Simulation summary

| Formula | Symmetry | System | expt. | Functional | Calculated VBM–CBM gap [eV] |
|---|---|---|---|---|---|
| Ca3Zn | Pnma | (010) slab, 9.9 Å thick film | - | r2SCAN | 0.00 |
| BaLaPSe | R3m | - | - | B3PW91 | 1.91 |
| ordered HgSe0.2Te0.8 | I-4 | (100) slab, 10.2 Å thick film | - | HSE06 | 1.93 |
| Cs2ZnSnTe4 | I-42m | - | - | HSE12s+SOC | 1.38 |
| HfCo4Ga3 | P4/mmm | - | - | LDA | 0.00 |
| Na2SrO2 | P-3m1 | (11-20) surface, 9.4 Å film | - | r2SCAN+D3(BJ)-ATM | 2.28 |
| Na4GaI5 | C2/m | - | - | HSE06 | 3.85 |
| CrMoCN | P-3m1 | - | - | LDA | 0.00 |
| SbAsO3 | P21/c | sheet, 3 layers | - | rVV10 | 3.31 |
| Sr2CdTeO6 | C2/m | (010) slab, 5.7 Å thick film | bulk Sr2CdTeO6 (P21/c): band gap 3.8 eV (powder, diffuse reflectance) | PBEsol | 1.33 |
| Y4AlS6 | C2 | - | - | r2SCAN | 0.00 |
| GaIn3SbP2As | Cm | - | - | HSE06 | 0.42 |
| Cs2BrClF12 | R-3 | - | - | HSE06 | 4.85 |
| Ti2Rh4Ni2B | I4/mmm | (101) slab, 4.4 Å thick film | - | HSE06 | 0.00 |
| CrRh3 | Pm-3m | (111) slab, 6.5 Å thick film | - | PBEsol | 0.00 |
| TiPdNiSn | F-43m | (110) slab, 8.8 Å thick film | - | r2SCAN+rVV10 | 0.00 |
| CaZnAsCl | R-3m | nanosheet, 1 ML | - | HSE06+D3 | 1.83 |
| ordered GeS0.5Se0.5 | Pmc2_1 | nanosheet, 2-layer-thick film | bulk GeS0.5Se0.5 (alloy, Pnma): band gap 1.38 eV (polarised absorption and photoreflectance) | PBE0@PBE | 2.14 |
| Nb2Se | P4/nmm | nanosheet, 3-layer-thick film | - | HSE06+D3(BJ) | 0.00 |
| Tl5InS4 | C2/m | sheet, 2 layers | - | rev-vdW-DF2 | 0.65 |
| Y2ZnSi | C2/m | - | - | HSE06 | 0.00 |
| Mg2PtPd3 | Cmmm | (010) slab, 12.1 Å thick film | - | HSEsol | 0.00 |
| Ba5Mg4Ga | P4/mmm | (110) slab, 8.8 Å thick film | - | HSE06 | 0.00 |
| Ta5Mo3 | P4/mmm | - | - | r2SCAN+SOC | 0.00 |